Calculated properties

crystal, space group, system, functional, remark, result, observed
MgMnGe, P4/nmm, -, r2SCAN+rVV10, -, electronic density of states near the Fermi level (within about 0.2 eV) 0.498 states/eV per atom; degree of spin polarisation around EF -16.47 %; maximum site-projected spin moment 2.661 μ_B, "ordered moment 3.3 μB (for Mn, give or take 0.1, if the moments lie in the basal plane, at 2 K, by neutron diffraction)"
Co2Ni2Pt, C2/m, "(001) slab, 12.1 Å slab", PBEsol, -, electronic density of states near the Fermi level (within about 0.2 eV) 1.283 states/eV per atom; degree of spin polarisation around EF -72.68 %; maximum site-projected spin moment 2.028 μ_B, -
AgBiSn, I4mm, "(110) slab, 11.9 Å slab", BLYP, -, electronic density of states near the Fermi level (within about 0.2 eV) 0.397 states/eV per atom, -
Ga2Pt7Sn, I4/mmm, "(100) slab, 4.0 Å slab", PBEsol, doubtful, electronic density of states near the Fermi level (within about 0.2 eV) 0.698 states/eV per atom, -
Mg2Y, I41/amd, "(001) surface, 20.6 Å film", HSE06, -, electronic density of states near the Fermi level (within about 0.2 eV) 0.814 states/eV per atom, -
Pt7Sn3, C2/m, "(100) slab, 22.8 Å slab", HSE06, -, electronic density of states near the Fermi level (within about 0.2 eV) 0.211 states/eV per atom, -
In3Sb2, P-3m1, "(10-10) slab, 17.0 Å slab", vdW-DF-cx, -, electronic density of states near the Fermi level (within about 0.2 eV) 0.251 states/eV per atom, -
CoFe2Ni3, P-3m1, "(11-20) slab, 3.7 Å slab", HSE06, "doubtful: the cells may be in different spin or electronic states, so their differences needn't come from the stated change", electronic density of states near the Fermi level (within about 0.2 eV) 0.180 states/eV per atom; degree of spin polarisation around EF 1.11 %; maximum site-projected spin moment 3.312 μ_B, -